DFT results

Task: estimate the DFT-HSE06 result for NaNiIrO4 in Imma.
Answer: computed Eg^dir 0.99 eV

Task: estimate the DFT-r2SCAN result for HgGaPaO5 in C2/c.
Answer: computed Eg^dir 2.78 eV and bandgap calculated with spin–orbit coupling (SOC) 2.54 eV

Q: What does DFT-r2SCAN give for RbThTcN4 in P2_1/m?
A: The computed Eg^dir is 2.45 eV and the bandgap calculated with spin–orbit coupling (SOC) is 2.32 eV.

Q: What does DFT-HSE06 give for BaCuUS4 in P2_1/m?
A: The computed Eg^dir is 0.68 eV.

Task: estimate the DFT-r2SCAN result for Y5As2O10Br in C2/m.
Answer: computed Eg^dir 3.60 eV

Q: What does DFT-HSE06 give for C4H9Br2NO2Pb2 in P-1?
A: The computed Eg^dir is 4.12 eV, the bandgap calculated with spin–orbit coupling (SOC) is 3.61 eV and the computed lowest direct bandgap including spin-orbit interaction is 3.68 eV.

Task: estimate the DFT-HSE06 result for CsCdGaF6 in Imma.
Answer: computed Eg^dir 6.20 eV and bandgap calculated with spin–orbit coupling (SOC) 6.19 eV

Q: What does r2SCAN+rVV10 give for K2In2As3 in P2_1/c?
A: The computed Eg^dir is 1.28 eV.

Q: What does DFT-HSE06 give for Ba3U2VS9 in P-3m1?
A: The computed Eg^dir is 1.48 eV.

In experiments on ZnCN2 (I-42d), the band gap is 4.32 eV (indirect gap).
Q: What does GW (G₀W₀@r2SCAN) give for zinc cyanamide in I-42d?
A: The computed Eg^dir is 6.06 eV, the quasiparticle weight at the valence band maximum is 0.79, the spectral weight of the quasiparticle peak at the CBM is 0.84, the bandgap calculated with spin–orbit coupling (SOC) is 5.63 eV and the computed lowest direct bandgap including spin-orbit interaction is 6.06 eV.

Q: What does DFT-HSE06 give for ordered AgTe0.5S0.5 in Cm?
A: The computed Eg^dir is 1.34 eV, the bandgap calculated with spin–orbit coupling (SOC) is 0.45 eV and the computed lowest direct bandgap including spin-orbit interaction is 1.29 eV.

Task: estimate the DFT-HSE06 result for Ag2ZrTe3 in C2/m.
Answer: computed Eg^dir 1.08 eV, bandgap calculated with spin–orbit coupling (SOC) 0.77 eV and computed lowest direct bandgap including spin-orbit interaction 0.98 eV

Q: What does DFT-HSE06 give for RbGdCl4 in P2/c?
A: The computed Eg^dir is 6.16 eV.

Task: estimate the DFT-HSE06 result for K3BiO3 in I-43m.
Answer: computed Eg^dir 4.10 eV, bandgap calculated with spin–orbit coupling (SOC) 3.93 eV and computed lowest direct bandgap including spin-orbit interaction 3.96 eV

Task: estimate the DFT-HSE06 result for Ba2SrRhO6 in C2/m.
Answer: computed Eg^dir 1.45 eV

Q: What does DFT-HSE06 give for C12H14O6 in P21/c?
A: The computed Eg^dir is 3.21 eV and the bandgap calculated with spin–orbit coupling (SOC) is 3.17 eV.